Computed values

compound & space group & system & observed & method & remark & result \\
\hline
CsCaBr3 & P6_3/mmc, #194 & (10-10) surface plane, 13.4 Å film & - & MACE-MPA-0 (machine-learned potential) & - & surface energy σ 0.08 J m⁻² \\
MgCdTe2 & P3m1, #156 & (11-20) surface plane, 9.1 Å film & - & LDA & - & surface energy σ 0.36 J m⁻² \\
InGa2AlAs4 & R3m, #160 & Sb substitutional on As (next to 4 Ga), 1 in 16 & - & r2SCAN+rVV10 & doubtful: it includes the strain energy of another functional's geometry & ΔE_sub 0.61 eV \\
CdSnSb2 & R3m, #160 & Bi substitutional on Sn, 1 in 7 & - & PBEsol & - & density of electronic states g(E) within roughly 0.4 eV on either side of the Fermi level 0.262 states/eV per atom \\
Ba2S3 & I4_1md, #109 & - & - & HSE06 & - & calculated Eg 2.67 eV \\
MgZnO2 & P3m1, #156 & neutral vacancy on the Mg sublattice (site 1 of 3), 36-atom cell, from the pure elements & - & PBEsol & - & formation energy 8.65 eV \\
HfTiV2O8 & Cmm2 & neutral V vacancy (site 1 of 2), 24-atom cell & - & PBEsol & - & average displacement of first-nearest-neighbor atoms away from the defect site 0.156 Å; max. displacement of host atoms 0.308 Å \\
AgAlTe2 & P3m1, #156 & (11-20) surface plane, 4.4 Å film & - & PBEsol & - & average nearest-neighbour interatomic distance 2.573 Å; film thickness measured between the outermost atomic centers 3.332 Å; minimum atomic pair distance r_min 2.524 Å \\
Se & C2, #5 & - & Se (P21/c): volume = 29.25 Å³/atom (150 K, diffraction) & MACE-MPA-0+D3(BJ) (machine-learned potential) & doubtful: it relaxed to a cell whose proportions differ from the given one's by over 8% & volume 28.7 Å³/atom \\
TaNbFe4Al2 & R-3m, #166 & (11-20) surface plane, 4.2 Å film & - & PBE & doubtful & vacuum work function 4.52 eV \\
CoIr & P4/mmm, #123 & - & - & r2SCAN+rVV10 & - & density of electronic states g(E) within roughly 0.4 eV on either side of the Fermi level 1.231 states/eV per atom; degree of spin polarisation around EF -1.97 %; highest spin magnetic moment among all atomic sites 1.349 μ_B \\
orthorhombic GeS & Pnma & sheet, 2 layers & - & rev-vdW-DF2 & - & cleavage energy Ecl 0.51 J m⁻² \\
CuSe2 & Pnnm, #58 & In substitutional on Cu, 1 in 8 & - & PET-MAD-S 1.6 (machine-learned potential) & - & ΔE_sub -0.74 eV \\
SnSiO4 & P-42_1m, #113 & - & - & PBE & - & calculated largest energy gap near the Fermi level 2.079 eV; calculated occupied-unoccupied gap 2.079 eV \\
rock-salt NbC & Fm-3m, #225 & neutral vacancy on the Nb sublattice, 32-atom cell, Nb-rich & - & PBE & - & formation energy 4.72 eV \\
HfVO4 & Cmmm, #65 & - & - & r2SCAN+D3(BJ) & - & magnetic moment 0.17 μB per atom \\